DFT results

- hexagonal barium chloride: SevenNet-l3i5+D3(BJ) (machine-learned potential) average volume per atom 29.3 Å3/atom; vs expt.: BaCl2 (Fm-3m): volume 32.95 Å³/atom (diffraction)
- monoclinic Ga2AlBN4 (No. 6): LAK average volume per atom 9.9 Å3/atom
- GaAlP2 (P-4m2), at 4.5 GPa: GFN1-xTB (tight binding) average volume per atom 20.7 Å3/atom
- tetragonal TiSnBa2O6 (No. 123), under biaxial strain of +1.6% in the (001) plane: PET-OMAD-S (machine-learned potential) average volume per atom 13.6 Å3/atom
- Cd3CTe (Pmmm): LDA average volume per atom 21.9 Å3/atom
- L21 Ni2MnGe: PBE average volume per atom 12.2 Å3/atom
- orthorhombic TiHfGe2Si2 (No. 22), under biaxial strain of -0.8% in the (010) plane: PBE average volume per atom 16.0 Å3/atom
- TiMoCN (P3m1), -0.5% uniaxial strain along [1-100]: CHGNet 0.3.0 (machine-learned potential) average volume per atom 10.3 Å3/atom
- monoclinic Zn4MgCaAs4 (No. 10), under biaxial strain of -3.6% in the (001) plane: PBEsol average volume per atom 18.6 Å3/atom
- monoclinic ZnCa5O6 (No. 10): PBE average volume per atom 13.5 Å3/atom
- Ca3SSe2 (P-6m2), P-6m2 order with 19% unlike pairs: PBE average volume per atom 25.7 Å3/atom
- cubic perovskite cesium calcium fluoride: SCAN average volume per atom 18.3 Å3/atom
- tetragonal MoNi (No. 123): revPBE average volume per atom 13.4 Å3/atom
- rhombohedral Ge2SiC (No. 160), under an applied pressure of 8 GPa: GFN1-xTB (tight binding) average volume per atom 15.8 Å3/atom
- tetragonal ZrHfSi2O8 (No. 119), under biaxial strain of +1% in the (110) plane: PET-OMat-S (machine-learned potential) average volume per atom 11.2 Å3/atom
- CdSe (P3221): r2SCAN average volume per atom 25.2 Å3/atom; vs expt.: CdSe (P63mc): volume 28.05 Å³/atom (diffraction)